Computed values

ordered Cs0.5Rb0.5LiMoO4 (space group No. 143)
functional: hybrid DFT (HSE06)
energy of mixing ΔE_mix (reference states: RbLiMoO4 and CsLiMoO4, both in space group P63): 1.233 meV per atom

Mg2Ta2O7 (space group P-1), (010) surface, 10.3 Å film
functional: hybrid DFT (HSE06)
ionisation energy: 7.77 eV

CaAuZn3 (space group C2/c)
functional: HSE12s
electronic DOS in a window of about ±0.4 eV centered on the Fermi energy: 0.387 states/eV per atom

Sr2RuZnO6 (space group No. 12), Na substitutional on Sr, 1/8 substitution
functional: DFT (r2SCAN)
unit-cell edge length a: 9.596 angstrom
b-axis lattice constant: 5.540 angstrom
unit cell dimension c: 5.605 angstrom
mean dopant–neighbour distance over the 12 closest atoms: 2.806 angstrom
lattice volume change on a per-atom basis: -0.862 %

Mn2CoAl (space group No. 216), Li substitutional on Al, 1/8 substitution
functional: DFT (PBEsol)
remark: doubtful
energy of substitution: 2.27 eV

Nb4Mo (space group No. 87), (1 1 0) surface, 10.3 Å slab
functional: optB88-vdW
theoretical bandgap energy: 0.00 eV

delafossite CuInO2 (space group No. 166), Mn substitutional on Cu, 1/7 substitution
functional: hybrid DFT (HSE06)
remark: doubtful: the moment doesn't fit the electron count, so bands are partly filled on this k-mesh
theoretical largest gap near E_F: 1.088 eV
theoretical gap between the highest occupied and lowest unoccupied levels: 0.000 eV
total spin moment m_s of the cell: 4.25 μ_B
maximum site-projected spin moment: 4.221 μ_B

Mg6Pd8SbAs (space group P2/m)
functional: PET-OMAD-S (machine-learned potential)
Hill shear modulus: 27.53 GPa
VRH Young's modulus: 76.17 GPa
highest Γ-point phonon frequency of the simulation cell: 295.7 cm⁻¹
energy of mixing ΔE_mix (reference states: Mg3Pd4Sb and Mg3Pd4As, both in space group R-3m): 0.569 meV per atom
isotropic Poisson ratio (VRH): 0.383
polycrystalline longitudinal sound velocity: 4.306 km/s

antiferrodistortive SrTiO3
functional: DD-r²SCANH
theoretical largest gap near E_F: 3.788 eV
theoretical gap between the highest occupied and lowest unoccupied levels: 3.788 eV
lab value: band gap = 3.22 eV (perovskite, single crystal, 8 K, photoluminescence)

ordered Zr0.5Ti0.5I2, Nb substitutional on Zr in a sheet, 1/6 substitution
functional: hybrid DFT (HSE06)
remark: doubtful
theoretical largest gap near E_F: 0.975 eV
theoretical gap between the highest occupied and lowest unoccupied levels: 0.975 eV

Ni2Ag2In5Bi (space group P3m1)
functional: DFT-LDA
theoretical bandgap energy: 0.00 eV

Ta4Mo4S2Se13I (space group No. 8)
functional: MS0
electronic DOS in a window of about ±0.4 eV centered on the Fermi energy: 0.416 states/eV per atom

tetragonal PdO (space group No. 131), N substitutional on O, 1/16 substitution
functional: r²SCAN+D3(BJ)-ATM
energy of substitution: 1.94 eV

Y3CuAl5 (space group P-62m), (10-10) surface, 12.0 Å film
functional: DFT-LDA
WF: 3.50 eV

Y4CS3 (space group No. 139), (1 0 0) surface, 8.1 Å slab
functional: r²SCAN+D3(BJ)
remark: doubtful
electronic DOS in a window of about ±0.2 eV centered on the Fermi energy: 0.236 states/eV per atom

LaSnSe (space group No. 129), (1 0 0) surface, 16.7 Å slab
functional: DFT (PBEsol)
remark: doubtful
electronic DOS in a window of about ±0.2 eV centered on the Fermi energy: 0.418 states/eV per atom

Sc4CNSe2 (space group No. 10)
functional: DFT (PBEsol)
electronic DOS in a window of about ±0.4 eV centered on the Fermi energy: 0.277 states/eV per atom

BaMgPdZn (space group R3m), Cd substituting for Mg, 1 in 8
functional: r²SCAN+D3(BJ)
energy of substitution: -0.02 eV

HfO2 (space group No. 137), Cr substitutional on Hf, 1/8 substitution
functional: SCAN
total spin moment m_s of the cell: 2 μ_B
maximum site-projected spin moment: 1.893 μ_B

SrIrCoSi2 (space group No. 119), (1 0 0) surface, 8.0 Å slab
functional: DFT (PBEsol)
surface energy σ: 1.68 J/m^2

MgAuInTe3 (space group P1)
functional: TPSSh
theoretical bandgap energy: 0.62 eV

BiGaO3 (space group No. 26), (0 1 0) surface, 5.9 Å slab
functional: r²SCAN+rVV10
surface energy σ: 1.30 J/m^2

wurtzite HgSe
functional: Stillinger-Weber (force field)
compression modulus: 52 GPa
lab value: HgSe (F-43m): bulk modulus = 53.8 GPa

Hf2Au2In (space group No. 136), Tl substitutional on In, 1/8 substitution
functional: DFT (PBEsol)
energy of substitution: 0.61 eV